CaMg$_{3}$La$_{2}$Ni$_{4}$ intermetallic [C222]; DFT (LDA); volume 19.2 Å³/atom
niobium platinum silicide Nb$_{2}$PtSi$_{2}$ [Immm]; DFT-PBEsol; lowest zone-center optical phonon frequency (negative if imaginary) 114.5 cm^-1
calcium ruthenium niobium oxide Ca$_{2}$RuNbO$_{6}$ [C2/m]; DFT-PBEsol; net magnetization 0.10 Bohr magnetons per atom
ZnHg3STe3 [Pmm2]; DFT-PBEsol; length of lattice vector a 4.373 Å; lattice constant b 8.900 Å; cell parameter along the c axis 6.207 Å; volumetric mass density 7.437 g cm⁻³; average nearest-neighbour interatomic distance 2.615 Å
delta-Ni2Al3 [P-3m1]; TM; density of states within about 0.2 eV of the Fermi energy 0.263 states/eV per atom
CrAu$_{2}$ intermetallic [I4/mmm], -1.2% uniaxial strain along [001]; DFT-PBEsol; mean lateral strain ε$_{lat}$ 0.481 %
C2N2S2Se [Pnma]; PET-OMat-S+D3(BJ) (machine-learned potential); volume 19.0 Å³/atom [experiment: volume = 20.39 Å³/atom (diffraction)]
hafnium tantalum niobium carbide HfTa$_{2}$NbC$_{3}$ [R3m]; DFT-r2SCAN; enthalpy of formation -0.73 eV per atom
Ga3BN3P [Cm], at 9 GPa; MACE-MPA-0 (machine-learned potential); volume 11.3 Å³/atom
CrCo$_{5}$ intermetallic [Cmmm]; MACE-MPA-0 (machine-learned potential); volume 10.8 Å³/atom
Mo2VSe4Te2 [P3m1]; HSE06+D3(BJ); maximum local spin moment 1.319 μB
body-centered cubic Ar; rVV10; total energy with respect to the face-centered cubic phase 5.11 meV atom⁻¹
CsHI$_{2}$ [I4/mcm], -1.5% uniaxial strain along [100]; DFT-HSE06; volume 43.9 Å³/atom
barium nickel oxide Ba$_{3}$Ni$_{2}$O$_{6}$ [I4/mmm], -1.6% biaxial strain in the (100) plane; PBEsol+DMFT; calculated E$_{g}$ 0.00 eV
titanium tantalum oxide TiTaO$_{4}$ [P2$_{1}$/c]; MS0; net magnetization 0.17 Bohr magnetons per atom
C$_{10}$H$_{8}$Br$_{2}$F$_{2}$Sb$_{2}$Pt [P-1]; r2SCAN+D3(BJ); volume 13.5 Å³/atom